Crystal & Space group & System & Functional & Remark & Result & experimental value \\
\hline
Cu2SO5 & C2/m & - & r²SCAN & - & unit-cell edge length a 9.362 angstrom; unit-cell parameter b 6.277 angstrom; c lattice constant 7.671 angstrom & a = 9.37, b = 6.319, c = 7.639 Å (on the paper's own axes) \\
ScSe & P-6m2 & (11-20) surface, 16.3 Å film & PBEsol & - & theoretical VBM–CBM gap 0.0 eV & - \\
Nb4NiPt & P4mm & - & vdW-DF3-opt2 & - & electronic DOS in a window of about ±0.4 eV centered on the Fermi energy 0.870 states/eV per atom; ΔE_mix vs. P4/nmm Nb2Pt and P4/nmm Nb2Ni -8.132 meV atom⁻¹ & - \\
ThNiPb & F-43m & (110) slab, 7.0 Å film & SevenNet-l3i5 (machine-learned potential) & - & E_surf 1.0 J/m² & - \\
Mg2CdZnO4 & P-4m2 & neutral Zn vacancy (V_{Zn}), 32-atom cell & PBEsol+SOC & - & net magnetic moment of the simulation cell (spin only) 1.997 μ_B; highest spin magnetic moment among all atomic sites 0.378 μ_B; maximum absolute local orbital moment 0.001 μ_B & - \\
ZrS2 (zirconium(IV) sulfide) & P6_3mc & Hf substituting for Zr (Hf_{Zr}), 1 in 8 & M11 & - & theoretical largest gap near EF 6.392 eV; theoretical energy gap between occupied and unoccupied states 6.392 eV & undoped ZrS2 (phase not stated): band gap 1.68 eV (indirect) \\
MnS2O6F2 (manganese(II) fluorosulfate) & P-3 & neutral O vacancy (V_{O}), 33-atom cell & LDA & - & net magnetic moment of the simulation cell (spin only) 15 μ_B; highest spin magnetic moment among all atomic sites 4.799 μ_B & - \\
MnNiSTe & R3m & 2D form, 3 layers & LDA & doubtful & electron work function 4.9 eV & - \\
Ir2Si & Pnma & Cu substituting for Si (Cu_{Si}), 25% Cu & PBEsol & - & electronic DOS in a window of about ±0.4 eV centered on the Fermi energy 0.615 states/eV per atom & - \\
TaMo2S3Se3 & Cm & 2D form, 1 layer & rVV10 & doubtful & electron work function 5.6 eV & - \\
Hf4RuRh3 & I4/mmm & (100) slab, 4.5 Å film & HSE06 & - & theoretical VBM–CBM gap 0.0 eV & - \\
Pd2AgSb & Fm-3m & (110) slab, 9.1 Å film & HSE06 & - & theoretical VBM–CBM gap 0.0 eV & - \\